Within PBEsol, Zr4CN3 [Pm-3m, #221] (+2.4% equibiaxial strain in (001)) is found to have a volume of 12.5 Å³/atom. In experiments on unstrained HfO2 (P21/c), the volume is 11.53 Å³/atom (diffraction). Within PBEsol, hafnium oxide (HfO2) [P42/nmc, #137] (+2% [001] uniaxial strain) is found to have a volume of 11.1 Å³/atom. In experiments on WP (Pnma), the volume is 14.39 Å³/atom (diffraction). Within PBE, tungsten phosphide (WP) [P-6m2, #187] is found to have a volume of 14.6 Å³/atom. In experiments on As (Cmce) at ambient pressure, the volume is 22.43 Å³/atom (diffraction). orthorhombic arsenic (at a pressure of 0.5 GPa) was studied in PBE+D3(BJ), where its volume equals 21.4 Å³/atom. ordered Ru2Hf0.5Ti0.5Si2 [P4/mmm, #123] was studied in PBEsol, where its volume equals 15.0 Å³/atom. Ga2Al4As3Sb3 [Cm, #8] was studied in BLYP, where its volume equals 28.2 Å³/atom. PbZnSSe [P3m1] was studied in PBEsol, where its volume equals 26.9 Å³/atom. Measurements on LiH (Fm-3m) find a volume of 8.16 Å³/atom (diffraction). Within PBE, LiH [Fm-3m] is found to have a volume of 8.0 Å³/atom.